{"compound": "trigonal MnRu2CoGe2", "space_group": "P3m1, #156", "method": "vdW-DF-cx", "remark": "doubtful: it includes the strain energy of another functional's geometry", "formation energy per atom [eV per atom]": -0.22}
{"compound": "monoclinic HfPtS4", "space_group": "P2/m, #10", "system": "+1.6% strain along the [001] axis, no transverse cell relaxation", "method": "HSE06@PBE", "calculated minimum direct band gap [eV]": 1.827}
{"compound": "Ba2HfO4", "space_group": "I4/mmm", "system": "at 12 GPa", "method": "optB88-vdW", "remark": "without LO-TO splitting", "top zone-centre optical mode [cm^-1]": 632}
{"compound": "rhombohedral Co3NiSi8", "space_group": "R-3m, #166", "system": "(0001) biaxial strain, ε = -3%", "method": "DFT-LDA", "atomic volume [Å^3/atom]": 11.8}
{"compound": "germanium(II) selenide", "system": "two-dimensional (2D) nanosheet, biaxial in-plane strain ε = -3%", "method": "RPBE", "remark": "doubtful: it relaxed to a cell whose proportions differ from the given one's by over 8%", "ionisation energy [eV]": 4.51}
{"compound": "monoclinic zirconium triselenide", "space_group": "P21/m, #11", "method": "r²SCAN+D3(BJ)", "lattice constant a [Å]": 5.426, "b [Å]": 3.759, "unit cell dimension c [Å]": 9.474, "ρ_calc [g/cm^3]": 5.687, "average nearest-neighbor distance [Å]": 2.539, "lattice angle β of the conventional cell [deg]": 97.49, "experiment": "a = 5.415, b = 3.753 Å (monoclinic quasi-1D ZrSe3, 300 K, powder XRD, on the paper's own axes)"}
{"compound": "orthorhombic TlInAsBr", "space_group": "Fmmm, #69", "system": "(100) biaxial strain, ε = +2%", "method": "PET-OMat-S (machine-learned potential)", "atomic volume [Å^3/atom]": 31.9}
{"compound": "tetragonal MgZnO2", "space_group": "P4/mmm, #123", "method": "GGA-PBE", "calculated minimum direct band gap [eV]": 2.602, "experiment": "MgZnO2 (alloy, P63mc): band gap 4.5 eV (film)"}
{"compound": "monoclinic Bi5Sb3Se12", "space_group": "Pm, #6", "method": "PBE+D3(BJ)", "formation energy per atom [eV per atom]": -0.34}
{"compound": "B2NAs", "space_group": "C2/m", "method": "r²SCAN+rVV10", "formation energy per atom [eV per atom]": -0.14}
{"compound": "orthorhombic W3MoS8", "space_group": "Imm2, #44", "system": "-3% strain along the [100] axis, no transverse cell relaxation", "method": "PBE+D3(BJ)", "average nearest-neighbor distance [Å]": 2.389, "minimum first-shell coordination distance d_min of S [Å]": 2.384, "first-shell S bond distance (max.) [Å]": 2.410}
{"compound": "ZrRuPtSi2", "space_group": "I-4m2", "method": "GGA-PBE", "bulk resistivity × MFP, c direction [10⁻¹⁶ Ω m²]": 9.550}